First-principles data

compound & symmetry & system & method & formation energy per atom [eV atom⁻¹] & experiment \\
\hline
ferric arsenate (FeAsO$_{4}$) & P3$_{1}$21, trigonal & - & HSE06 & -1.48 & FeAsO4 (P21/c): formation enthalpy = -899 kJ/mol (298.15 K, calorimetry) \\
ScSbO4 & I41md & - & r2SCAN+rVV10 & -2.60 & - \\
Fe12VO4(PO4)7 & P1 & - & r2SCAN+U & -2.13 & - \\
intermetallic Cu$_{7}$Au$_{5}$ & C2/m, monoclinic & - & r2SCAN-L & -0.01 & - \\
lutetium indium oxide LuIn$_{3}$O$_{6}$ & P$\bar{3}$, trigonal & - & r2SCAN & -2.32 & - \\
potassium palladium platinum arsenide K$_{4}$PdPtAs$_{4}$ & C2/m, monoclinic & - & r2SCAN+rVV10 & -0.61 & - \\
Ti2BC & P-3m1 & no spin & r2SCAN & -0.94 & - \\
Ag2BeGeSe4 & I-4 & - & r2SCAN & -0.41 & - \\
lithium protactinium sulfide Li$_{3}$PaS$_{4}$ & P2/c, monoclinic & - & r2SCAN & -1.70 & - \\
Bi$_{16}$Ge$_{2}$Si$_{10}$O$_{49}$ & P1, triclinic & - & HSE06 & -1.89 & - \\
Cr$_{9}$Si$_{2}$O$_{15}$(CH$_{3}$)$_{2}$(BO$_{3}$) & P$\bar{1}$, triclinic & - & r2SCAN+U+rVV10 & -1.97 & - \\
MgUHf22O24N16 & Pm & - & r2SCANh & -2.95 & - \\
Tm$_{8}$C$_{3}$S$_{6}$ & P$\bar{3}$1m, trigonal & - & r2SCAN & -1.83 & - \\
MgGaAlSnN4 & I-4 & - & r2SCAN & -0.79 & - \\
indium tungsten nitride In$_{2}$WN$_{4}$ & R$\bar{3}$, rhombohedral & - & r2SCAN & -0.20 & - \\
ordered In$_{0.5}$Al$_{0.5}$F$_{2}$ & C2/c, monoclinic & - & r2SCAN & -3.18 & - \\
ZnGa2GeAsP3 & Cmc21 & - & r2SCAN & -0.38 & - \\
CsBa6Ru5O18 & P-3m1 & - & r2SCAN+rVV10 & -2.11 & - \\
LiFeGeO4 & Pnma & - & r2SCAN+U & -1.95 & - \\
BeB$_{2}$O$_{4}$ & Cc, monoclinic & - & r2SCAN & -2.68 & - \\
Au$_{2}$Mo$_{2}$CO$_{2}$ & R$\bar{3}$m, rhombohedral & - & r2SCAN & -0.89 & - \\
aluminum titanium selenide AlTi$_{2}$Se$_{4}$ & Pm, monoclinic & - & r2SCAN+rVV10 & -1.19 & - \\
MgAl2TeSe3 & Cm & - & r2SCAN+rVV10 & -1.01 & - \\
intermetallic PdPtIn$_{2}$ & P$\bar{3}$m1, trigonal & - & r2SCAN & -0.57 & - \\